Computed values

Ca2Pr4Zn3 (I4/mmm) / r2SCAN meta-GGA / rigidity modulus 21 GPa / Young modulus 53 GPa
PbHfGeO$_5$ (P-1), temperature: 300 / Boltzmann equation in r²SCAN / direction-averaged lattice contribution to the thermal conductivity at room temperature from Boltzmann transport theory at the r2SCAN level 1.96 W m⁻¹ K⁻¹ / lattice thermal conductivity along the least conductive direction at room temperature (BTE, r2SCAN) 1.66 W m⁻¹ K⁻¹ / ratio of largest to smallest principal lattice thermal conductivity at room temperature from the phonon Boltzmann equation at the r²SCAN level 1.40 / mean relative phonon linewidth at room temperature (r2SCAN) 3.2 % / wave-like tunneling fraction of the lattice thermal conductivity at room temperature from the Boltzmann transport equation with r2SCAN 19.81 %
TaW$_2$Si$_5$ (P4/mmm), (104)-oriented surface / r2SCAN meta-GGA / specific surface energy 1.87 J/m^2
PbVO$_3$ (Imma) / r²SCAN+U / volume 14.8 Å³/atom [measured: PbVO3 (P4mm): volume = 13.45 Å³/atom (90 K, diffraction)]
CdRh2Se4 (Fd-3m) / r2SCAN meta-GGA / electronic part of the relative permittivity at the r²SCAN level 14.08
Al$_6$WO$_{12}$ (R-3) / HSE06 hybrid DFT / computed E$_g$^dir 4.51 eV / computed energy gap including spin-orbit interaction 4.15 eV / calculated density 5.31 g/cm³ / formation energy with respect to competing phases 40 meV atom⁻¹
Ca$_4$MgAl$_{10}$C$_{10}$ (C2/m), wavelength: 405, thickness: 400, diameter: 20, bias: 0.8, gap: HSE06, bands: semilocal / AMSET (on r²SCAN's bands) / photodiode electron mobility μ$_n$ 123.3 cm²/(V s) / μ$_p$ in the photodiode 49.8 cm²/(V s)
LiO$_2$ (lithium superoxide) (R-3m) / r2SCAN meta-GGA (remark: the magnetic order is undecided) / net spin moment 0.00 μ_B/atom
Ba$_3$SrSc$_2$Ta$_2$O$_{12}$ (P4$_2$/mcm) / an optimally tuned hybrid with spin-orbit coupling / computed VBM–CBM gap 5.22 eV
Rb2Ni2Cr3O12 (P213) / r²SCAN+U / computed E$_g$^dir 2.79 eV
CrWO$_5$ (P4/n) / r²SCAN+U, with HSE06's ε∞ / top of the phonon spectrum at Γ with the LO–TO correction applied 1001 cm-1 / static birefringence Δn(0) 5.08
Sr3Ti2Ge(BO3)6 (P-1) / r2SCAN meta-GGA / volume 11.1 Å³/atom
CaInB$_3$O$_7$ (Cmm2) / r2SCAN meta-GGA / formation enthalpy -2.62 eV atom⁻¹
TaNb$_2$Bi (P4$_2$/mmc) / r²SCAN+rVV10 / formation enthalpy 0.01 eV atom⁻¹
CeTh$_7$O$_{16}$ (Fm-3m) / HSE06 hybrid DFT / formation enthalpy -3.96 eV atom⁻¹
Ta$_3$SeS$_8$ (P2$_1$/m) / vdW-DF-cx / calculated density 6.68 g/cm³ / DOS at the Fermi level 0.133 per eV per atom
Cs$_2$CdGeSe$_4$ (C2/c), (001)-oriented surface / r²SCAN+rVV10 / specific surface energy 0.25 J/m^2
Y$_7$Cu$_2$P$_3$S$_5$ (P3m1) / r2SCAN meta-GGA / plasma frequency anisotropy ω$_p$,mid/ω$_p$,max along the principal axes 1 / flat-surface absorptance averaged over the solar spectrum 52 % / visible light transmittance of a film 10 nm thick 59 % / plasmonic quality factor −ε$_1$/ε$_2$ at 633 nm 0.00 / reflectance at 633 nm 33 % / polarised reflectance contrast ΔR at 633 nm 18 points
BiInSe$_3$ (R3m) / r²SCAN+rVV10 / BTE-calculated LTC along the a axis at room temperature using r2SCAN 1.22 W m⁻¹ K⁻¹ / κ$_{ph}$(300 K) parallel to b from the Peierls–Boltzmann equation at the r²SCAN level 1.22 W m⁻¹ K⁻¹ / κ$_{ph}$ ∥ c (300 K, BTE, r2SCAN) 0.47 W m⁻¹ K⁻¹ / phonon mean free path at 50% cumulative lattice thermal conductivity at room temperature (BTE, r2SCAN) 12.7 nm / mean κ$_{lat}$ at room temperature with no phonon–isotope scattering (r2SCAN phonon BTE) 0.98 W m⁻¹ K⁻¹ / relative weight of four-phonon processes in the scattering of heat-conducting phonons at room temperature (r2SCAN Boltzmann transport) 11.3 %
YHSe (P-6m2) / r2SCAN meta-GGA / net spin moment 0.00 μ_B/atom
YSc$_6$Se$_8$ (P6$_3$mc) / r²SCAN, for the best-conducting or the mean polarisation (remark: above a zero of ε1 at 1.93 eV that is too damped to count) / lowest plasmon energy (best-conducting or mean polarization) 18.04 eV
Re$_3$CoOs (Pmma) / r2SCAN meta-GGA / largest site-resolved magnetic moment 1.26 Bohr magnetons / μ_0M_s 0.00 T / magnitude of the spin polarisation P at the Fermi energy 0.00 % / lowest energy among non-FM spin configurations, referenced to FM -73 meV per magnetic atom
Rb$_2$Zn$_2$As$_2$Br (I4/mmm) / r2SCAN meta-GGA / net spin moment 0.00 μ_B/atom
Be$_7$B$_3$ (Im-3m) / r2SCAN meta-GGA / net spin moment 0.00 μ_B/atom